Computed values

LDA gives PtHfS2Se2 (space group #10) a hole mass (harmonic mean over directions) of 0.478 m_e.
PBE0@PBE gives InB2N3 (space group Cmc21) (-0.75% biaxial strain in the (100) plane) a theoretical band gap of 2.9 eV.
r2SCAN gives SnPbSTe (space group #25) an energy of formation of -0.4 eV per atom.
r2SCAN predicts that alpha-elemental bismuth (biaxial ε_∥ = -1.5%, (0001) plane) has a density of states within about 0.2 eV of the Fermi level of 0.089 states/eV per atom, an energy relative to the unstrained cell of 3.288 meV/atom and a mean in-plane stress, positive in tension of -0.940 GPa.
EAM (force field) predicts that Co7PtPd6 (space group P4/mmm) (at 8 GPa) has a volume of 13 Å³ per atom.
PBE gives NaLiTaNbO6 (space group C2) (-1% uniaxial strain along [001]) (remark: doubtful) a mean electron mass of 3.11 electron masses.
PET-MAD-S 1.6 (machine-learned potential) predicts that PbAl3Pd4 (space group #146) has a shear modulus (Hill average) of 46.51 GPa, a Young's modulus (Hill average) of 124.3 GPa, an elastic constant C11 of 195.0 GPa, an elastic constant C12 of 91.74 GPa, an elastic constant C13 of 94.43 GPa and an elastic constant C33 of 192.0 GPa.
PET-OMat-S (machine-learned potential) gives Sn2Cu3Ag3 (space group #38) (biaxial ε_∥ = +2%, (010) plane) a volume of 17 Å³ per atom.
PBE+D3(BJ) predicts that VMoS4 (space group #187) has a volume of 17 Å³ per atom.
LDA predicts that Ga3YN4 (space group #221) has a density of 6.816 g/cm³, a mean distance to the nearest neighbour of 2.209 Å, a lattice constant a of 4.419 Å and a mean distance from the Ga site to its 6 nearest neighbours of 2.209 Å.
HSE06@PBE predicts that cadmium dichloride (space group #166) (biaxial ε_∥ = +1%, (0001) plane) has a theoretical smallest direct gap of 4.793 eV. As measured, unstrained CdCl2 (R-3m) has a band gap of 6.4 eV (single crystal, near-normal-incidence reflectance).
LDA gives Ga3P2As (space group #156) an energy of formation of -0.4 eV per atom.